Compound & Space group & Case & measured & Theory & Result \\
\hline
Zn4SSeTe2 & I-4 & - & - & TM & calculated E_gap 1.48 eV \\
1T-palladium diselenide & P-3m1, trigonal & - & - & optB88-vdW & elastic stiffness coefficient c33 53.54 GPa; elastic stiffness coefficient c44 13.18 GPa; Voigt-Reuss-Hill Poisson ratio ν_VRH 0.325 \\
Ti2AgAu & Pmm2 & 1 + 1 superlattice & - & AM05 & near-Fermi-level density of states (DOS, window half-width ≈ 0.4 eV) 1.254 states/eV per atom; spin polarization near E_F 3.29 % \\
MnFe3PdNi & Pm & - & - & PET-OMat-S (machine-learned potential) & V/N 12.1 A^3/atom \\
PbSeTeZn & - & two-dimensional crystal, bilayer, one layer rotated by 180°, Se at the hollow site & - & PET-OMAD-S+D3(BJ) (machine-learned potential) & adhesion energy between the two layers 0.529 J/m^2 \\
Nb2WAl & P4/mmm & - & - & r2SCAN meta-GGA & V/N 16.9 A^3/atom \\
SnAsSe3 & - & sheet, two layers, parallel, Se over a deeper Se & - & r2SCAN meta-GGA & electron work function 5.13 eV \\
La4Zn2Al & R-3m & - & - & DFT (PBEsol) & near-Fermi-level density of states (DOS, window half-width ≈ 0.4 eV) 1.049 states/eV per atom \\
CrMn2Ti2W & P4mm, tetragonal & (1,1) superlattice & - & SCAN+rVV10 & V/N 13.1 A^3/atom \\
As2STe2 & - & two-dimensional crystal, bilayer, parallel stacking, Te over S & - & HSE06+D3 & calculated E_gap 1.20 eV \\
InScSe2 & R3m, rhombohedral & - & - & r2SCAN meta-GGA & near-Fermi-level density of states (DOS, window half-width ≈ 0.4 eV) 0.113 states/eV per atom \\
Cd3Tm & Pm-3m, cubic & - & - & r2SCAN meta-GGA & near-Fermi-level density of states (DOS, window half-width ≈ 0.4 eV) 1.529 states/eV per atom; spin polarization near E_F -60.70 %; highest spin magnetic moment among all atomic sites 1.397 Bohr magnetons \\
Mg2PN3 & Cmc21 & - & volume 10.87 Å³/atom (diffraction) & PET-OMat-S (machine-learned potential) & V/N 11.0 A^3/atom \\
Au & P6/mmm & - & - & WC & near-Fermi-level density of states (DOS, window half-width ≈ 0.4 eV) 0.276 states/eV per atom \\
GaLaMgY & P4mm, tetragonal & - & - & WC & near-Fermi-level density of states (DOS, window half-width ≈ 0.4 eV) 0.849 states/eV per atom \\
CdPbZr6 & P4/nmm, tetragonal & (2,2) superlattice & - & DFT (PBEsol) & near-Fermi-level density of states (DOS, window half-width ≈ 0.4 eV) 0.993 states/eV per atom \\